{"compound": "CsTl2F3", "space_group": "Cmcm", "method": "HSEsol", "net moment [μB/atom]": 0.00}
{"compound": "trigonal Y3Pt5Al6", "space_group": "P-3m1", "method": "r²SCAN", "net moment [μB/atom]": 0.00}
{"compound": "trigonal ArCr2CCl2", "space_group": "P-3m1", "method": "r2SCAN+rVV10", "energy of formation [eV/atom]": -0.73}
{"compound": "tetragonal NaAg2TaTe4", "space_group": "P-42m", "method": "HSE", "calculated least direct gap [eV]": 1.86}
{"compound": "tetragonal Fe4Ir4B", "space_group": "P4/mmm", "method": "r²SCAN", "energy of formation [eV/atom]": -0.09}
{"compound": "hexagonal Nb3AlC2", "space_group": "P63/mmc", "method": "r²SCAN", "volume [Å³/atom]": 13.4}
{"compound": "tetragonal V5GaSb2", "space_group": "I4/mcm", "method": "r²SCAN", "volume [Å³/atom]": 16.3}
{"compound": "Hf3Ga2", "space_group": "Cmmm", "method": "r²SCAN", "net moment [μB/atom]": 0.00}
{"compound": "rhombohedral GdLuFe4", "space_group": "R-3m", "method": "r²SCAN", "volume [Å³/atom]": 16.2}
{"compound": "Rb2S2", "space_group": "Immm", "method": "r2SCAN+rVV10", "density [g/cm³]": 2.68, "energy above competing phases [meV/atom]": 15, "cohesive energy [eV/atom]": 3.04, "experiment": "Rb2S2 (phase not stated): density 2.79 g/cm³"}
{"compound": "tetragonal Ta3Ni5", "space_group": "P4/mmm", "method": "r²SCAN", "net moment [μB/atom]": 0.12}
{"compound": "orthorhombic LuIrSe3", "space_group": "Pnma", "method": "HSE", "calculated least direct gap [eV]": 1.63}
{"compound": "orthorhombic KGaO2", "space_group": "P212121", "method": "GGA-PBEsol", "net moment [μB/atom]": 0.00}
{"compound": "GdCmO3", "space_group": "P-3m1", "method": "r²SCAN", "energy above competing phases [meV/atom]": 23}
{"compound": "trigonal NaMnPO4·3H2O", "space_group": "P3", "method": "r2SCAN+U+rVV10", "volume [Å³/atom]": 8.3}
{"compound": "Na2Mn3Cl8", "space_group": "R-3m", "method": "r2SCAN+rVV10", "energy of formation [eV/atom]": -1.81}
{"compound": "orthorhombic InNbO4", "space_group": "Pnc2", "method": "r²SCAN", "energy of formation [eV/atom]": -2.49}
{"compound": "hexagonal Na5LiBi2", "space_group": "P-6m2", "method": "r2SCAN+rVV10", "energy of formation [eV/atom]": -0.51}
{"compound": "Cs2AgCl4", "space_group": "Cmce", "method": "HSEsol", "energy of formation [eV/atom]": -1.45}
{"compound": "CaBiO2Br", "space_group": "Cmcm", "method": "optB86b-vdW", "net moment [μB/atom]": 0.00}
{"compound": "olivine-type LiScSiO4", "method": "r²SCAN", "density [g/cm³]": 3.20, "energy above competing phases [meV/atom]": -14, "cohesive energy [eV/atom]": 6.32}
{"compound": "orthorhombic LiAgB2S5", "space_group": "C2221", "method": "r²SCAN", "calculated least direct gap [eV]": 2.26}
{"compound": "trigonal PbGe2O6", "space_group": "P-31m", "method": "HSEsol", "calculated least direct gap [eV]": 2.14, "calculated band gap with spin-orbit coupling [eV]": 2.07, "density [g/cm³]": 7.93, "energy above competing phases [meV/atom]": 7}
{"compound": "orthorhombic Sb2O3", "space_group": "Pnnm", "method": "r2SCAN+rVV10", "volume [Å³/atom]": 17.4, "experiment": "Sb2O3 (Fd-3m): volume 17.34 Å³/atom (diffraction)"}
{"compound": "B2 CdS", "method": "GGA-PBE", "energy of formation [eV/atom]": -0.01, "experiment": "CdS (ZnS type): formation enthalpy -162 kJ/mol"}
{"compound": "tetragonal Na3PS4", "space_group": "P-421c", "method": "r2SCAN+rVV10", "calculated band gap [eV]": 2.60, "experiment": "band gap 4.05 eV (powder, UV-vis diffuse reflectance)"}
{"compound": "rhombohedral Ge2SbTe2", "space_group": "R3m", "method": "r2SCAN+D4", "energy of formation [eV/atom]": -0.03}
{"compound": "CuWO3F2", "space_group": "P21/m", "method": "r²SCAN", "spin polarisation of a current along its best direction [%]": 0.0, "largest altermagnetic splitting [eV]": 0.00, "mean altermagnetic splitting [eV]": 0.000, "lead of the best altermagnetic order over the best other [meV per magnetic atom]": -1.0}
{"compound": "monoclinic HgO", "space_group": "C2/c", "method": "r2SCAN+D4", "volume [Å³/atom]": 16.9, "experiment": "HgO (Imm2): volume 16.13 Å³/atom (diffraction)"}
{"compound": "orthorhombic FeNiBe6", "space_group": "Pmmm", "method": "r²SCAN", "energy of formation [eV/atom]": -0.20}
{"compound": "RbMnN2", "space_group": "Fd-3m", "method": "r2SCAN+rVV10", "volume [Å³/atom]": 15.6}
{"compound": "monoclinic ReCl4", "space_group": "P2/c", "method": "r2SCAN+rVV10", "density [g/cm³]": 4.45, "energy above competing phases [meV/atom]": 13, "cohesive energy [eV/atom]": 3.53}